Calculated properties

When ZnS (4-layer polytype, P63mc) is measured, the volume is 19.81 Å³/atom (diffraction). PBEsol predicts that ZnS (P63/mmc) has an average volume per atom of 16.0 Å³ per atom.
r²SCAN gives tetragonal niobium phosphide (NbP) (No. 109) an average volume per atom of 16.1 Å³ per atom.
PBE+D3(BJ) gives rhombohedral ScBiSe2Te (No. 160) an average volume per atom of 27.2 Å³ per atom.
PBEsol predicts that monoclinic Cu2NI (No. 5) has an average volume per atom of 19.3 Å³ per atom.
PBEsol gives tetragonal Fe-Co-Pt-Ni compound Fe3CoPtNi (No. 99) an average volume per atom of 11.9 Å³ per atom.
r²SCAN predicts that tetragonal Cd3STe2 (No. 119) (-1% biaxial strain in the (100) plane) has an average volume per atom of 31.4 Å³ per atom.
PBEsol+D3(BJ) gives Hg2SeTe (R3m) an average volume per atom of 30.7 Å³ per atom.
RPBE gives cubic lanthanum yttrium titanium oxide (LaYTi2O6) (No. 225) an average volume per atom of 12.4 Å³ per atom.
r²SCAN gives tetragonal lead cadmium telluride (PbCdTe2) (No. 140) (at 1.5 GPa) an average volume per atom of 29.5 Å³ per atom.
PBE+D4 gives tetragonal strontium copper oxide (SrCu2O2) (No. 141) (-1% biaxial strain in the (110) plane) an average volume per atom of 14.8 Å³ per atom.
PBEsol predicts that monoclinic ordered Cd0.5Zn0.5S (No. 6) has an average volume per atom of 21.9 Å³ per atom.
PBE gives rhombohedral ordered Ga0.5In1.5O3 (No. 146) an average volume per atom of 12.4 Å³ per atom.
LDA predicts that rhombohedral magnesium lead zinc sulfide (MgPbZn3S5) (No. 160) has an average volume per atom of 21.6 Å³ per atom.
PBEsol predicts that Ta2Ru2Ni3Si8 (R3m) (+0.5% biaxial strain in the (0001) plane) has an average volume per atom of 14.7 Å³ per atom.
PET-MAD-S 1.6 (machine-learned potential) gives tetragonal PbCuPF (No. 123) an average volume per atom of 19.1 Å³ per atom.
When Ba2LaNbO6 (C2/m) is measured, the volume is 15.61 Å³/atom (300 K, diffraction). PBE gives cubic barium lanthanum niobium oxide (Ba2LaNbO6) (No. 225) an average volume per atom of 16.7 Å³ per atom.